Computed values

As measured, BaMoO4 (I41/a) has an optical gap of 4.43 eV (at an unstated temperature, by optical absorption, on a single crystal). According to AM05, a phosphorus atom occupying a molybdenum lattice site (PMo) in tetragonal BaMoO₄ (1 in 4) has a theoretical widest gap near the Fermi level of 3.435 eV and a theoretical gap between filled and empty levels of 0.000 eV. According to GW (G₀W₀@HSE06), ordered In₀.₂₅Al₀.₇₅P₀.₅Sb₀.₅ in R3m, no. 160 has a theoretical widest gap near the Fermi level of 1.435 eV and a theoretical gap between filled and empty levels of 1.435 eV. According to DD-r2SCANH, MgCd₂Zn₃Te₆ in Pm, no. 6 has a theoretical widest gap near the Fermi level of 2.237 eV and a theoretical gap between filled and empty levels of 2.237 eV. Experiment gives undoped Tl2Hg3Se4 (C2/c) an optical gap of 1.57 eV (at an unstated temperature). According to HSE06, a phosphorus atom occupying a selenium lattice site (PSe) (site 1 of 2) in Tl₂Hg₃Se₄ in C2/c, no. 15 (1 in 16) has a theoretical widest gap near the Fermi level of 1.609 eV and a theoretical gap between filled and empty levels of 0.000 eV. At the DD-PBE0 level, a lutetium atom occupying a strontium lattice site (LuSr) in scheelite SrWO₄ (25% Lu) shows a theoretical widest gap near the Fermi level of 3.868 eV, a theoretical gap between filled and empty levels of 2.235 eV and a net spin moment of the cell of 1 μB. At the HSE06 level, Te substituting for Sb (site 2 of 3) in In4Ga3Sb7 in R3 (1 in 14) shows a theoretical widest gap near the Fermi level of 0.252 eV and a theoretical gap between filled and empty levels of 0.000 eV. At the DD-PBE0 level, a neutral Li interstitial in RbHgTlCl6 in P312 (27-atom cell) shows a theoretical widest gap near the Fermi level of 3.007 eV and a largest spin moment on one atom of 0.110 μB. According to HSE06, KInSbH in R3m, no. 160 has a theoretical widest gap near the Fermi level of 1.483 eV and a theoretical gap between filled and empty levels of 1.483 eV. At the HSE06 level, a thallium atom occupying an indium lattice site (TlIn) in K₂NaInBr₄ in P2/m, no. 10 (1 in 4) shows a theoretical widest gap near the Fermi level of 3.778 eV and a theoretical gap between filled and empty levels of 3.778 eV. According to DD-RSH-CAM, Sr3MoO6 in R-3 has a theoretical widest gap near the Fermi level of 5.489 eV and a theoretical gap between filled and empty levels of 5.489 eV. At the HSE06 level, Ru substituting for Fe in Ba3MgFe2O9 in P-3m1 (1 in 6) shows a theoretical widest gap near the Fermi level of 1.051 eV, a theoretical gap between filled and empty levels of 1.051 eV, a net spin moment of the cell of 0.000 μB and a largest spin moment on one atom of 2.813 μB. At the MGGAC level, InGa₃Al₂Sb₆ in C2, no. 5 shows a theoretical widest gap near the Fermi level of 1.467 eV and a theoretical gap between filled and empty levels of 1.467 eV.